Computed values

formula  symmetry  system  theory  remark  result  observed
4H-lead iodide  P63mc  isolated sheet, 1 layer thick  HSE06@PBE  -  calculated smallest direct gap 3.580 eV  PbI2 (P63mc): optical gap = 2.58 eV (nanostructure, 3 layers, 3 nm, 4 K, exciton photoluminescence peak wavelength)
SrAl2TiO6(100)  C2/c  t_film = 7.8 Å  AM05  -  calculated smallest direct gap 4.547 eV  -
MgZr3Pt2PdAl2(110)  Amm2  t_film = 3.5 Å  HSE06  -  calculated smallest direct gap 0.258 eV  -
SrMg2O3(100)  Immm  t_film = 5.0 Å  r2SCAN  -  calculated smallest direct gap 2.045 eV  -
ScSe2  P-1  sheet, 2 layers  HSE06+D3  -  calculated smallest direct gap 2.677 eV; harmonic average of the effective mass of holes over crystal directions 1.293 m0  -
AuGaSe2(100)  Pna21  t_film = 10.1 Å  TASK  -  calculated smallest direct gap 1.138 eV  -
Ga2PAs  P21/m  (010) surface, 13.7 Å film  HSE06  -  calculated smallest direct gap 1.389 eV  GaP0.5As0.5 (alloy, F-43m): smallest direct gap = 2.04 eV (polycrystal, 1e+17 carriers per cm³, 300 K, electroreflectance)
ordered Cs0.8K0.2Au  P4/mmm  -  HSE06  -  calculated smallest direct gap 1.448 eV; harmonic average of the effective mass of holes over crystal directions 0.159 m0  -
RbBr2Cl(010)  Cm  t_film = 12.8 Å  HSE06  -  calculated smallest direct gap 3.374 eV  -
ScHfTaO6(100)  P42nm  t_film = 9.6 Å  HSEsol  -  calculated smallest direct gap 5.262 eV  -
TlInF3(110)  C2/m  t_film = 8.4 Å  LDA  -  calculated smallest direct gap 2.574 eV  -
BaMg2As2(100)  I4/mmm  t_film = 4.3 Å  r2SCAN  -  calculated smallest direct gap 1.548 eV  -
SrCaNCl(11-20)  R3m  t_film = 7.5 Å  HSE06  -  calculated smallest direct gap 1.736 eV  -
In4GaAs4Sb(100)  Imm2  t_film = 8.6 Å  PBEsol  -  calculated smallest direct gap 0.609 eV  -
Ga5PAs3Sb  Cm  (010) surface, 8.1 Å film  HSE06  -  calculated smallest direct gap 1.810 eV  -
Ga2NP  Pmc21  -  HISS  -  calculated smallest direct gap 1.527 eV  -
Fr2Se(110)  Fm-3m  t_film = 8.9 Å  HSE06  -  calculated smallest direct gap 1.857 eV  -
ordered Mg0.25Zn0.75Te  -  slab cut parallel to the (11-20) plane, about 11 Å thick, with selenium in place of the outermost tellurium  HISS  -  calculated smallest direct gap 3.288 eV  -
PtSbAs  P213  (001) surface, 6.2 Å film  GW (G0W0 from r2SCAN)  -  calculated smallest direct gap 0.930 eV  -
CdZn2S2Te  P3m1  (11-20) surface, 4.1 Å film  SG4  -  calculated smallest direct gap 2.415 eV  -
AlPSiS  P3m1  isolated sheet, 1 layer thick  HSE06+D3  -  calculated smallest direct gap 3.196 eV; harmonic average of the effective mass of holes over crystal directions 2.191 m0  -
HgBiAs(11-20)  R3m  t_film = 8.0 Å  HSE12s+SOC  -  calculated smallest direct gap 1.046 eV  -
CsZnBr3  C2/m  -  HSE06  -  calculated smallest direct gap 5.063 eV  -
half-Heusler TiRhSb  F-43m  (110) surface, 8.6 Å film  BEEF-vdW  -  calculated smallest direct gap 0.193 eV  -
InGa4As4Sb(100)  Imm2  t_film = 6.2 Å  r2SCAN  -  calculated smallest direct gap 0.653 eV  -
BeCdHgTe3(010)  Cm  t_film = 8.7 Å  HISS+SOC  -  calculated smallest direct gap 2.325 eV  -
HfZrAs2S2(100)  Imm2  t_film = 3.6 Å  HSE06  doubtful: the gap is so narrow that the bands may be crossed or inverted  calculated smallest direct gap 0.071 eV  -
FrZnI3(010)  Cmc21  t_film = 14.7 Å  HSE06  -  calculated smallest direct gap 4.154 eV  -
LiYS2  I41/amd  -  HISS  -  calculated smallest direct gap 3.414 eV  -
MgV2O2F8  C2/m  isolated sheet, 3 monolayers  HSE06+D3(BJ)  -  calculated smallest direct gap 5.448 eV  -
Ga3N2P(100)  Imm2  t_film = 6.8 Å  HSE06  -  calculated smallest direct gap 2.696 eV  -
digallium pentatelluride (Ga2Te5)  I4/m  (101) slab, t_film = 15.4 Å  N12-SX  -  calculated smallest direct gap 1.700 eV  Ga2Te5 (I4/m): smallest direct gap = 1.36 eV (film, optical absorption corrected for scattering)